AgGaSO (P1), P1 order with 60% unlike pairs / SevenNet-0 (machine-learned potential) / Debye temperature from elastic constants 219.6 K
ordered In0.125Al0.875As0.875P0.125 (Cm, monoclinic) / PET-OMat-S (machine-learned potential) / Debye temperature from elastic constants 367.4 K
Hf2MoIn (P4/mmm) / DFT-r2SCAN / Debye temperature from elastic constants 278.0 K
B2 CoAl (Pm-3m) / DFT-r2SCAN / Debye temperature from elastic constants 673.3 K; vs experiment: Debye temperature = 630 K (calorimetric, adiabatic low-temperature calorimetry)
Al3Te2Se2 (C2/m), on the lattice of Sc3Te2Se2 / DFT-PBEsol / Debye temperature from elastic constants 267.9 K
Sc-Co-Sn compound Sc5Co4Sn (P4/mmm, tetragonal) / DFT (LDA) / Debye temperature from elastic constants 387.6 K
Ir-Rh-Al-Cd compound Ir2Rh4Al3Cd3 (Pmmm, orthorhombic) / DFT-PBEsol / Debye temperature from elastic constants 376.5 K
ordered In0.75Ga0.25As0.5Sb0.5 (Amm2, orthorhombic) / PET-OMat-S (machine-learned potential) / Debye temperature from elastic constants 217.8 K
NbMnCoPt (Pmmm) / DFT-r2SCAN (remark: doubtful) / Debye temperature from elastic constants 388.4 K
Pt-Cu compound PtCu5 (P2/m, monoclinic) / vdW-DF2 / Debye temperature from elastic constants 262.0 K
Sc-Os-Cu compound Sc2OsCu (P4/mmm, tetragonal) / DFT-HSE06 / Debye temperature from elastic constants 333.9 K
calcium silver arsenide (CaAgAs) (P-6m2, hexagonal) / DFT-r2SCAN / Debye temperature from elastic constants 257.0 K; vs experiment: CaAgAs (P-62m): Debye temperature = 278 K (single crystal, calorimetric, low-temperature Cp/T fit with T^3 and T^5 terms)
InSH (P-6m2, hexagonal), at the lattice parameters of ScSH / DFT-PBEsol / Debye temperature from elastic constants 250.3 K
sodium iridium sulfide (NaIrS2) (P-3m1, trigonal) / HISS / Debye temperature from elastic constants 339.2 K
zinc titanium tin oxide (Zn2Ti2SnO8) (C2/m, monoclinic) / DFT-PBEsol / Debye temperature from elastic constants 428.8 K
Mn-Pt-Co-Al compound MnPtCoAl (F-43m, cubic) / DFT-r2SCAN / Debye temperature from elastic constants 406.6 K
MnCr2GeS6 (R3, rhombohedral), R3-ordered, unlike-pair fraction 38% / PET-OMat-S (machine-learned potential) / Debye temperature from elastic constants 436.0 K
Y-Pt-Zn compound Y2PtZn (P4/mmm, tetragonal) / DFT-PBEsol / Debye temperature from elastic constants 256.9 K
LuVAsO (Pmma) / DFT-PBEsol / Debye temperature from elastic constants 211.6 K
potassium tin phosphide (KSnP) (P63mc, hexagonal) / DFT-PBEsol / Debye temperature from elastic constants 253.1 K
Mg3S2Te (P63mc, hexagonal) / DFT-PBEsol / Debye temperature from elastic constants 256.5 K
Mn-Ru-Co-Ga compound MnRuCoGa (R3m, rhombohedral) / SevenNet-l3i5 (machine-learned potential) / Debye temperature from elastic constants 377.4 K
Ba3As2S8 (P-3m1, trigonal) / DFT-PBEsol / Debye temperature from elastic constants 234.5 K
La2S2HF (P-6m2, hexagonal) / DFT-r2SCAN / Debye temperature from elastic constants 383.1 K